[r²SCAN] cubic perovskite BaMoO3, neutral Ba vacancy, 35-atom cell, μi = μi(pure element): formation energy = 3.89 eV
[DFT-LDA] LiYCu4 in F-43m, neutral O interstitial, 24-atom cell, μi = μi(pure element) (remark: doubtful: it includes the strain energy of another functional's geometry): formation energy = -3.81 eV
[GGA-PBEsol] caesium manganese chloride in R3m, neutral Mn vacancy (site 3 of 3), 30-atom cell, μi = μi(pure element): formation energy = 2.39 eV
[GFN1-xTB (tight binding)] AlIn2Ga3N6 in Cm: bulk modulus = 90 GPa
[DFT-LDA] HfSnS2Se2 in Pm, ultrathin sheet, 2 monolayers (remark: doubtful): work function = 6.06 eV
[LAK] MgCd2S3 in Cm: electron effective mass = 0.23 electron masses
[WC] NbFeP in F-43m: calculated widest gap near the Fermi level = 0.468 eV, calculated gap between filled and empty levels = 0.468 eV
[rSCAN] 3R-moly disulfide in R3m, ultrathin sheet, 1-layer slab: ionization energy = 6.17 eV; vs experiment: MoS2 (2H monolayer, P63/mmc): ionisation energy = 6.02 eV (monolayer, UPS)
[PBE+D3(BJ)] Al2SSe, ultrathin sheet (remark: doubtful): ionization energy = 6.08 eV
[HSE] (11-20) Al4PAsSb2 surface in R3m, thickness t = 10.5 Å: calculated smallest direct gap = 1.566 eV
[r2SCAN+SOC] HfZrCN in P4/mmm: density of states within about 0.4 eV of the Fermi level = 0.213 states/eV per atom
[GGA-PBE] Pd4Se4Te3S in P1: formation energy = -0.24 eV per atom
[GGA-PBE] TiNb in I4_1/amd: density of states within about 0.2 eV of the Fermi level = 1.645 states/eV per atom
[SevenNet-l3i5 (machine-learned potential)] Nb2TaMoS4Se4, ultrathin sheet: energy of mixing from NbMoS2Se2 and NbTaS2Se2 as such sheets = -3.492 meV/atom
[GGA-PBE] ZrCo2 in Fd-3m: density of states within about 0.4 eV of the Fermi level = 1.190 states/eV per atom
[r²SCAN] (110) NiRhCuAl surface in Pmm2, thickness t = 4.3 Å: density of states within about 0.2 eV of the Fermi level = 0.925 states/eV per atom
[GGA-PBE] (110) half-Heusler TaFeSb surface, thickness t = 6.3 Å (remark: doubtful): work function = 4.19 eV
[r²SCAN] Co2Ni in P-3m1, (0001) surface, 6.0 Å film: density of states within about 0.2 eV of the Fermi level = 1.283 states/eV per atom, spin polarisation near the Fermi level = -79.04 %, largest spin moment on one atom = 1.976 μB
[GGA-PBE] carborundum in Cm, N substitutional on C (next to 2 C and 2 Si), 1 out of 15: lattice constant a = 10.44 Å, lattice constant b = 3.127 Å, lattice constant c = 7.751 Å, mean distance from the doped site to its 4 nearest neighbours = 2.146 Å, change in volume per atom = 2.469 %
[SevenNet-l3i5 (machine-learned potential)] Si2GeSn in P3m1, Bi substitutional on Sn, 1 out of 9: substitution energy = 0.67 eV
[rev-vdW-DF2] W3MoS8 in P-6m2, neutral Mo-on-W antisite (site 2 of 2), 48-atom cell, μi = μi(pure element) (remark: doubtful: it includes the strain energy of another functional's geometry): formation energy = -0.26 eV
[PET-OMat-S (machine-learned potential)] (111) MoCo3 surface in Pm-3m, thickness t = 6.1 Å: surface energy = 2.45 J/m²
[r2SCAN+D3(BJ)] (110) Sr2HfSiO6 surface in Fm-3m, thickness t = 8.2 Å: ionization energy = 5.32 eV
[revPBE] Zn2SO in P4/mmm: elastic constant C33 = 195.9 GPa, elastic constant C44 = 54.87 GPa, Poisson's ratio (Hill average) = 0.271, longitudinal speed of sound in a polycrystal = 5.910 km/s, transverse speed of sound in a polycrystal = 3.311 km/s, elastic Debye temperature = 455.3 K